Compound	Symmetry	System	Functional	Remark	Calculated direct gap E_g,dir [eV]	experimental value
BiO6Pb2Ta	R-3, no. 148	-	GW (G₀W₀@PBE)	-	2.319	-
GeSb2Se2Te2	-	free-standing 2D crystal, uniaxial strain ε_xx = -1.5%, x ∥ shortest lattice vector	HSE06@PBE	-	1.038	-
Nb2O5	Pmmn, no. 59	-3% equibiaxial strain in (010)	PBE	-	2.487	unstrained Nb2O5 (orthorhombic, Pbam): band gap = 3.5 eV
LuSi2TaO8	I-4	-	PBEsol	-	3.419	-
MnIn2O4	Fd-3m	+1.5% biaxial strain in the (001) plane	PBE+U	-	0.887	-
LiBSiO4	I-4	-	r²SCAN	-	7.887	-
Li2TaNbO6	R3	at 10 GPa	PBE	-	4.099	-
HfO3Sr	P4/mbm, no. 127	under uniaxial strain of +1.5% in the [110] direction, other dimensions fixed	r²SCAN	-	4.462	HfO3Sr (Pnma): band gap = 6.1 eV (film, spectroscopic ellipsometry)
Y3AlO6	R3	-1.6% biaxial strain in the (0001) plane	HSE06@PBE	-	6.856	-
Mg3Zn5S7Se	P3m1	+2% biaxial strain in the (11-20) plane, other dimensions held	HSE06@PBE	-	2.593	-
t-O2Zr	-	(001) in-plane biaxial strain of +3%, no out-of-plane cell relaxation	PBEsol	-	3.604	O2Zr (tetragonal, P42/nmc): smallest direct gap = 5.87 eV (film, nanostructure, 5 nm layers in Al2O3 nanolaminate, Al2O3 absorption subtracted, optical transmission and reflection)
CsCl-type BrRb	Pm-3m, no. 221	-	GW (G₀W₀@PBE)	-	6.657	BrRb (rocksalt, Fm-3m): band gap = 7.4 eV
ordered MoS1.25Se0.25Te0.5	P3m1, no. 156	-	LDA	doubtful: the gap is so narrow that the bands may be crossed or inverted	0.955	-
BiLi7O6	R3, no. 146	at the lattice parameters of Li7NbO6	PBEsol	-	2.655	-
ordered BaZr0.5Ti0.5O3	Amm2, no. 38	+3% equibiaxial strain in (001)	HSE06	-	4.508	-
ordered Ga0.5Al0.5N	P3m1, no. 156	-	GW (G₀W₀@PBE)	-	3.820	-
BrKO4	I4_1/a, no. 88	-	HSE06@PBE	-	5.194	-
AlB2As3	P3m1	-	PBEsol	doubtful: the gap is so narrow that the bands may be crossed or inverted	0.746	-
AlNbO6Sr2	P4/mmm, no. 123	-	r2SCAN+rVV10	-	1.442	-
Pb2TiSnO6	P4/mmm	-	HSE06	-	3.094	-
BaBiFS2	P4/nmm, no. 129	at the lattice parameters of SrBiS2F	r²SCAN	doubtful	1.050	-
wurtzite AlSb	-	-2.4% equibiaxial strain in (0001)	GW (G₀W₀@LDA)	-	1.659	unstrained AlSb (F-43m): smallest direct gap = 2.3 eV
gamma-In2S3	P-3m1, no. 164	-1% equibiaxial strain in (0001)	LDA (VWN)	-	0.899	unstrained In2S3 (β, tetragonal, spinel type, I41/amd): smallest direct gap = 2.03 eV
AlBN2	Pmma, no. 51	-	HSE06@PBE	-	4.016	-
BiSSbTe2	-	free-standing 2D crystal, in-plane ε_xx = ε_yy = +4.5%	PBEsol	-	0.895	-
GeSe	-	free-standing 2D crystal	HSE06@PBE	-	1.261	-
tetragonal InLiO2	-	-1% [001] uniaxial strain	PBEsol	-	2.591	-
InN3Sc2	P-3m1, no. 164	under uniaxial strain of +2% in the [0001] direction, other dimensions fixed	GW (G₀W₀@PBE)	-	3.105	-
CaCl2	Fm-3m	+1.12% shear strain between [110] and [001]	PBEsol	-	4.704	unstrained CaCl2 (Pnnm): band gap = 10.5 eV (single crystal, XPS and quantum yield)
ordered Mg0.75Cd0.25O	Pm-3m, no. 221	+2% equibiaxial strain in (001)	HSE06@PBE	-	4.511	-
beta-Ge3N4	-	-	HSE06	-	3.637	-
ordered Mg0.25Cd0.25Zn0.5Te	Cm, no. 8	+2.25% equibiaxial strain in (001)	PBE	-	0.964	-